EuRu2As2 (I4/mmm): calculated and measured properties

Lattice constant a: expt.: 4.172 Å (polycrystal, powder XRD) | calculated: DFT (PBEsol) 4.154 Å
Lattice constant c: expt.: 10.778 Å (polycrystal, powder XRD) | calculated: DFT (PBEsol) 10.38 Å
Net moment: expt.: 1.352 μB (saturation moment per atom, polycrystal, 2 K, SQUID magnetometry in 10 kOe) | calculated: hybrid DFT (HSE06) 1.401 μB/atom; DFT (PBEsol) 1.374 μB/atom; DFT (r2SCAN) 1.38 μB/atom